Computed values

Compound	Symmetry	System	Theory	Result	measured
CdO2	Pa-3	on the lattice of ZnO2	DFT-PBEsol	theoretical band-gap energy 1.76 eV	-
chalcopyrite CdSnP2	I-42d, #122	+6.75% shear, axes [001] and [100]	DFT-HSE06	theoretical band-gap energy 0.90 eV	unstrained CdSnP2 (chalcopyrite, I-42d): band gap = 1.17 eV (298 K, direct)
Ca2SiO4	C2/c, #15	-	MACE-MPA-0 (machine-learned potential)	formation energy from the elements -3.17 eV/atom	Ca2SiO4 (P21/c): formation enthalpy = -2308 kJ/mol (powder, 298 K, high-temperature oxide melt solution calorimetry)
Sr2ZnAlIn2	P1, #1	-	DFT (LDA)	mean density of states in a window of roughly ±0.4 eV centred on E_F 0.389 states/eV per atom	-
ordered KNa0.5Li0.5Te0.5Se0.5	I212121, #24	-	DFT-HSE06	formation energy from the elements -1.18 eV/atom	-
LiGaSeS	I212121, #24	-	DFT-r2SCAN	average electronic part of the relative permittivity 4.967; orientationally averaged refractive index in the long-wavelength limit 2.229	-
α-Sn	Fd-3m, #227	-	DFT-PBEsol	mean density of states in a window of roughly ±0.2 eV centred on E_F 0.070 states/eV per atom	-
Mg3Sc3Au2	P-62m, #189	-	PET-OMat-S (machine-learned potential)	formation energy from the elements -0.46 eV/atom	-
ordered Ta2.5Nb0.5Ru	I4/mmm, #139	-	r²SCAN+SOC	mean density of states in a window of roughly ±0.4 eV centred on E_F 0.519 states/eV per atom; excess enthalpy over a mechanical mixture of P4/mmm Ta3Ru and P4/mmm Nb3Ru -8.353 meV/atom	-
V2PdSi2	Immm, #71	-	PET-OMAD-S (machine-learned potential)	average volume per atom 13.5 Å3/atom	-
L12 Fe3Pt	-	(110)-plane biaxial strain: -1.2%	r²SCAN+rVV10	net magnetic moment μ 2.32 μB/atom	unstrained Fe3Pt (Cu3Au (L1_2) type, ordered, Pm-3m): saturation moment per atom = 2.2 μB (extrapolated to 0 K, magnetization)
Nb3W5	Im-3m, #229	-	DFT-r2SCAN	lattice parameter along the a axis 6.423 Å; volumetric mass density 15.02 g/cm^3; avg. NN distance r_NN 2.781 Å	-
V2Al	I4/mmm, #139	-	DFT-r2SCAN	minimum optical phonon frequency ω_min at the Γ point (imaginary modes negative) 275.6 cm^-1	-
Sb4Se3	Pnma	at 1 GPa	N12-SX	theoretical direct gap E_g,dir 1.588 eV	-
CaAg2Se2	P-3m1, #164	-	PET-OMAD-S (machine-learned potential)	bulk modulus 57 GPa	-
AlBAsSb	R3m, #160	under an applied pressure of 8 GPa	DFT-HSE06	theoretical band-gap energy 0.00 eV	-